{"compound": "Sc2InN3", "space_group": "P4/mmm, tetragonal", "system": "uniaxially strained by +3% along [001]", "method": "DFT-PBEsol", "remark": "without LO-TO splitting", "highest zone-center phonon [cm-1]": 578}
{"compound": "InAlPAs", "space_group": "R3m, rhombohedral", "method": "DFT-PBEsol", "remark": "without LO-TO splitting", "highest zone-center phonon [cm-1]": 414}
{"compound": "Co3Au3Sn2", "space_group": "R-3m, rhombohedral", "method": "PET-OMat-S (machine-learned potential)", "remark": "doubtful: it relaxed to a cell whose proportions differ from the given one's by over 8%; without LO-TO splitting", "highest zone-center phonon [cm-1]": 204}
{"compound": "rock-salt InP", "space_group": "Fm-3m, cubic", "method": "SevenNet-0 (machine-learned potential)", "remark": "without LO-TO splitting", "highest zone-center phonon [cm-1]": 98, "expt.": "InP (zincblende, F-43m): highest zone-centre phonon = 308.2 cm⁻¹ (4.2 K, quoted from earlier work)"}
{"compound": "Zn6P3As", "space_group": "R-3m, rhombohedral", "method": "PET-OMat-S (machine-learned potential)", "remark": "without LO-TO splitting", "highest zone-center phonon [cm-1]": 288}
{"compound": "Cd3Se2Te", "space_group": "P3m1", "system": "+1% biaxial strain in the (0001) plane", "method": "DFT (r2SCAN)", "remark": "without LO-TO splitting", "highest zone-center phonon [cm-1]": 187}
{"compound": "Sn2GeGa5", "space_group": "P3m1, trigonal", "method": "PET-MAD-S 1.6 (machine-learned potential)", "remark": "without LO-TO splitting", "highest zone-center phonon [cm-1]": 271}
{"compound": "vacancy-ordered double perovskite Rb2SnCl6", "space_group": "Fm-3m, cubic", "system": "uniaxially strained by +3% along [110]", "method": "DFT (r2SCAN)", "remark": "without LO-TO splitting", "highest zone-center phonon [cm-1]": 309, "expt.": "Rb2SnCl6 (Fm-3m): highest zone-centre phonon = 318 cm⁻¹ (at room temperature, by Raman spectroscopy, on small crystals)"}
{"compound": "PtS2", "system": "sheet", "method": "DFT-PBE", "remark": "without LO-TO splitting", "highest zone-center phonon [cm-1]": 325}
{"compound": "Al2CS", "space_group": "R3m, rhombohedral", "system": "biaxially strained by -2% in the (0001) plane", "method": "DFT-PBE", "remark": "without LO-TO splitting", "highest zone-center phonon [cm-1]": 723}
{"compound": "Mg5ZnSe6", "space_group": "R3, rhombohedral", "method": "DFT-PBE", "remark": "without LO-TO splitting", "highest zone-center phonon [cm-1]": 291}
{"compound": "Tl3Cu5O4", "space_group": "C2, monoclinic", "method": "MACE-MPA-0 (machine-learned potential)", "remark": "without LO-TO splitting", "highest zone-center phonon [cm-1]": 631}
{"compound": "MoAg", "space_group": "Pmma", "method": "EAM (force field)", "remark": "without LO-TO splitting", "highest zone-center phonon [cm-1]": 187}
{"compound": "MgCdTe2", "space_group": "R3m", "method": "DFT-PBE", "remark": "without LO-TO splitting", "highest zone-center phonon [cm-1]": 261}
{"compound": "TiW", "space_group": "Cmmm, orthorhombic", "system": "uniaxially strained by -3% along [010]", "method": "DFT-PBEsol", "remark": "without LO-TO splitting", "highest zone-center phonon [cm-1]": 243}
{"compound": "ScCu2AlO4", "space_group": "P-3m1", "method": "SevenNet-l3i5 (machine-learned potential)", "remark": "without LO-TO splitting", "highest zone-center phonon [cm-1]": 747}
{"compound": "Ga3PAs2", "space_group": "Cm, monoclinic", "system": "uniaxial [010] strain of +2%, laterally clamped", "method": "GFN1-xTB (tight binding)", "remark": "without LO-TO splitting", "highest zone-center phonon [cm-1]": 299}
{"compound": "NiCoB2", "space_group": "P21/m", "method": "MACE-MPA-0 (machine-learned potential)", "remark": "without LO-TO splitting", "highest zone-center phonon [cm-1]": 692}
{"compound": "YInN2", "space_group": "R-3m, rhombohedral", "method": "PET-OMat-S (machine-learned potential)", "remark": "without LO-TO splitting", "highest zone-center phonon [cm-1]": 558}
{"compound": "CdHgS2", "space_group": "P3m1", "method": "PET-MAD-S 1.6 (machine-learned potential)", "remark": "without LO-TO splitting", "highest zone-center phonon [cm-1]": 288}
{"compound": "NbAg3", "space_group": "Pm-3m, cubic", "method": "MACE-MPA-0 (machine-learned potential)", "remark": "without LO-TO splitting", "highest zone-center phonon [cm-1]": 146}
{"compound": "Cd5S4Te", "space_group": "R-3m, rhombohedral", "method": "PET-MAD-S 1.6 (machine-learned potential)", "remark": "without LO-TO splitting", "highest zone-center phonon [cm-1]": 277}
{"compound": "CdZnIn4O8", "space_group": "F-43m, cubic", "method": "DFT-PBEsol", "remark": "without LO-TO splitting", "highest zone-center phonon [cm-1]": 615}
{"compound": "diamond (C)", "system": "biaxially strained by +1% in the (111) plane", "method": "non-SCC DFTB (tight binding)", "remark": "without LO-TO splitting", "highest zone-center phonon [cm-1]": 1353, "expt.": "unstrained C (diamond, Fd-3m): highest zone-centre phonon = 1332 cm⁻¹ (single crystal, T2g, Raman)"}
{"compound": "Co3B", "space_group": "P-3m1", "method": "PET-OMat-S (machine-learned potential)", "remark": "without LO-TO splitting", "highest zone-center phonon [cm-1]": 630}
{"compound": "CdZnS2", "space_group": "P-4m2, tetragonal", "system": "-4.5% biaxial (001) strain at constant perpendicular cell length", "method": "DFT-PBE", "remark": "without LO-TO splitting", "highest zone-center phonon [cm-1]": 334}
{"compound": "FeTeSe", "space_group": "Pmn21, orthorhombic", "system": "uniaxially strained by -1.5% along [010]", "method": "PET-OMat-S (machine-learned potential)", "remark": "without LO-TO splitting", "highest zone-center phonon [cm-1]": 278}
{"compound": "Mg2Pd", "space_group": "P6222, hexagonal", "method": "MACE-MPA-0 (machine-learned potential)", "remark": "without LO-TO splitting", "highest zone-center phonon [cm-1]": 266}
{"compound": "ScCu2GaO4", "space_group": "P-3m1, trigonal", "system": "biaxially strained by +1.5% in the (0001) plane", "method": "DFT-PBE", "remark": "without LO-TO splitting", "highest zone-center phonon [cm-1]": 709}
{"compound": "GeHf2O6", "space_group": "C222", "method": "MACE-MPA-0 (machine-learned potential)", "remark": "without LO-TO splitting", "highest zone-center phonon [cm-1]": 894}
{"compound": "kotulskite (PdTe)", "space_group": "P63/mmc, hexagonal", "method": "DFT-PBEsol", "remark": "without LO-TO splitting", "highest zone-center phonon [cm-1]": 185}
{"compound": "rhombohedral KNbO3", "space_group": "R3m", "method": "DFT (r2SCAN)", "remark": "without LO-TO splitting", "highest zone-center phonon [cm-1]": 592, "expt.": "highest zone-centre phonon = 600 cm⁻¹ (A1(TO) frequency)"}